Calculated properties

Crystal & Space group & Case & Functional & Remark & Intrinsic resistivity at 300 K [μΩ·cm] & lab value \\
\hline
B$_2$CoW$_2$ & Immm, #71 & - & PBEsol & - & 17.5 & - \\
AlB2-type B$_2$Sc & - & +1.5% shear strain between [11-20] and [0001] & r2SCAN & - & 8.8 & unstrained B2Sc (P6/mmm): resistivity = 55 μΩ cm \\
NbP & P-6m2 & - & PBEsol & - & 24.8 & NbP (I41md): resistivity = 73 μΩ cm (300 K) \\
C15 TaV$_2$ & - & +3% biaxial strain in the (001) plane, other dimensions held & PBEsol & doubtful & 106.1 & - \\
AgIn & P$\bar{6}$m2, #187 & - & PBEsol & - & 11.0 & - \\
C$_2$HfNb & P$\bar{3}$m1, #164 & - & PBEsol & - & 69.6 & - \\
epsilon-TiH2 & I4/mmm & - & r2SCAN & - & 22.2 & TiH2 (Fm-3m): resistivity = 71 μΩ cm (polycrystal, 298 K, AC impedance at 10 Hz) \\
fluorite-type CoSi2 & Fm-3m & - & r2SCAN & - & 8.9 & resistivity = 15 μΩ cm (single crystal, 298 K, high residual resistivity from defects) \\
fluorite-type NiSi$_2$ & - & at 2 GPa & r2SCAN & - & 11.4 & NiSi2 (Fm-3m) at ambient pressure: resistivity = 50 μΩ cm (295 K) \\
BMg$_2$Ni$_3$ & R$\bar{3}$m, #166 & - & PBEsol & - & 24.9 & - \\
beta-LiAl & Fd-3m & -1% biaxial strain in the (001) plane & r2SCAN & doubtful & 36.2 & unstrained LiAl (Fd-3m): resistivity = 27 μΩ cm (295 K) \\
rock-salt TiC & Fm-3m & - & PBEsol & - & 12.4 & resistivity = 52 μΩ cm \\
gamma-MoC & P-6m2 & - & PBEsol & - & 7.6 & MoC (hexagonal): resistivity = 50 μΩ cm \\
CTaW & P3m1, #156 & - & r2SCAN & - & 12.0 & - \\
CsCl-type AgMg & - & at 5 GPa & r2SCAN & - & 3.1 & AgMg (Pm-3m) at ambient pressure: resistivity = 4.873 μΩ cm \\
delta-CW & - & - & PBEsol & - & 11.1 & resistivity = 19 μΩ cm \\
CN$_3$Ti$_4$ & Pm$\bar{3}$m, #221 & - & r2SCAN & - & 17.5 & - \\
bct In & - & at 0.5 GPa & PBEsol & - & 7.2 & In (I4/mmm) at ambient pressure: resistivity = 8.8 μΩ cm (295 K, as compiled by Gall) \\
AlB2-type YB2 & P6/mmm & at 6 GPa & r2SCAN & - & 13.4 & YB2 (P6/mmm) at ambient pressure: resistivity = 39 μΩ cm (300 K) \\
Mo$_2$W & P$\bar{3}$m1, #164 & - & PBEsol & - & 5.4 & - \\
Cu$_3$Ni & P$\bar{6}$m2, #187 & - & PBEsol & - & 3.2 & Cu0.75Ni0.25 (alloy, Fm-3m): resistivity = 30.6 μΩ cm (polycrystal, 293 K, annealed, nominal composition) \\
Pd & Fm-3m & at 10 GPa & r2SCAN & - & 7.8 & Pd (Fm-3m) at ambient pressure: resistivity = 11 μΩ cm (bulk) \\
fcc Cu & - & -2.25% biaxial strain in the (001) plane & r2SCAN & - & 1.7 & unstrained Cu (fcc, Fm-3m): resistivity = 1.7 μΩ cm (298 K) \\
hexagonal PtSn & - & -1.2% biaxial strain in the (0001) plane & PBEsol & - & 7.6 & - \\
AlB2-type B$_2$Ta & - & at 4 GPa & PBEsol & - & 8.8 & B2Ta (AlB2 type, P6/mmm) at ambient pressure: resistivity = 33 μΩ cm \\
fluorite-type LuH2 & Fm-3m & - & PBEsol & - & 11.8 & resistivity = 9.3 μΩ cm (cubic fluorite, 295 K, four-probe resistivity) \\
rock-salt ScAs & Fm-3m & - & r2SCAN & - & 17.4 & resistivity = 219 μΩ cm (powder, 300 K, four-lead) \\
hcp Sc & - & -4.5% uniaxial strain along [0001], other dimensions held & r2SCAN & - & 44.3 & unstrained Sc (hcp, P63/mmc): resistivity = 61 μΩ cm \\
TaGa3 & I4/mmm & - & PBEsol & - & 27.6 & - \\
hcp Os & - & -0.8% biaxial strain in the (0001) plane & r2SCAN & - & 6.9 & unstrained Os (hexagonal close packed, P63/mmc): resistivity = 9.5 μΩ cm (293 K) \\
Mo & Im$\bar{3}$m, #229 & +0.8% biaxial strain in the (001) plane & r2SCAN & - & 5.7 & unstrained Mo (Im-3m): resistivity = 5.2 μΩ cm (bulk) \\
3C-Ag & - & - & PBEsol & - & 1.6 & resistivity = 1.59 μΩ cm (cubic, 293 K) \\